First-principles data

Ag1 Ge1 Li3 [P6₃mc, #186] | r2SCAN+rVV10 | total magnetic moment per atom 0.00 Bohr magnetons per atom
Ca2 Ge1 Ni3 [R3̄m, #166] | DFT (r2SCAN) | heat of formation -0.31 eV atom⁻¹
K1 Nb1 Se2 [P6₃/mmc, #194], gap: HSE06, wavelength: 589, thickness: 500 | an independent-particle absorption spectrum (r2SCAN+rVV10, shifted to HSE06's gap) | theoretical energy of the absorption threshold above the fundamental gap 0.20 eV | polarization anisotropy of the absorption onset 0.42 eV | α at λ = 589 nm 29.84 per μm | photovoltaic efficiency limit for an absorber thickness of 500 nm 27.0 % | refractive index at 589 nm 3.74 | refractive-index anisotropy at 589 nm 1.622
F6 Lu1 Na1 Tl2 [Fm3̄m, #225] | r2SCAN, harmonic | lowest zone-center optical phonon frequency from r2SCAN (imaginary modes shown as negative) -55 cm^-1 | frequency of the top phonon branch at Γ at the r2SCAN level, ignoring LO-TO splitting 508 cm^-1 | r2SCAN minimum phonon frequency ω_min over cell-doubling modes (< 0 if imaginary) -46 cm^-1 | frequency of the most unstable phonon mode from r2SCAN (negative, or 0 if all modes are stable) -55 cm^-1 | maximum phonon frequency (r2SCAN) 508 cm^-1
Cu4 Na1 Te3 [P6̄m2, #187] | DFT (r2SCAN) | total magnetic moment per atom 0.00 Bohr magnetons per atom
chromium sesquioxide [R3̄c, #167] | G₀W₀@r2SCAN | smallest same-spin direct gap from G0W0 on top of r²SCAN 3.50 eV | spin splitting of the conduction band edge (r2SCAN+G0W0) 0.00 eV | fundamental gap from single-shot GW on top of r²SCAN 3.45 eV | exchange splitting of the valence band maximum from G₀W₀ on top of r²SCAN 0.00 eV; vs experiment: band gap 3.4 eV
Al1 Co4 Fe3 [P4/mmm, #123] | DFT (r2SCAN) | V/N 11.4 Å³ per atom
F12 Fe2 Li3 Mn1 [I4₁md, #109] | r2SCAN+U | heat of formation -2.85 eV atom⁻¹
Bi2 Ce1 Li1 [P4/nmm, #129] | DFT (r2SCAN) | crystallographic density Dx 8.35 g cm⁻³ | formation energy with respect to competing phases -19 meV/atom | crystal binding energy relative to isolated atoms 3.35 eV atom⁻¹ | DOS(EF) 0.34 per eV per atom
Pa1 Se4 Tl3 [P2/c, #13] | r2SCAN+rVV10 | shear modulus of elasticity 7 GPa | E 21 GPa
T1-pentamolybdenum trisilicide | DFT (r2SCAN) | V/N 14.2 Å³ per atom; vs experiment: volume 14.17 Å³/atom (diffraction)
silver monobromide [P4₂/mmc, #131] | hybrid DFT (HSE06) | V/N 31.2 Å³ per atom; vs experiment: AgBr (Fm-3m): volume 24.07 Å³/atom (diffraction)
Cs3 F6 Tl1 [Fm3̄m, #225] | DFT (r2SCAN) | theoretical band gap 4.39 eV
B2 Hf1 O6 Sr1 [R3̄, #148] | r2SCAN+U | theoretical band gap 5.87 eV
lithium metagermanate [Cmc2₁, #36] | DFT (r2SCAN) (remark: the crystal is unstable) | onset voltage of reduction relative to lithium 1.73 V
TlRuBrF5 [P21/m] | r2SCAN+rVV10 | theoretical band gap 0.64 eV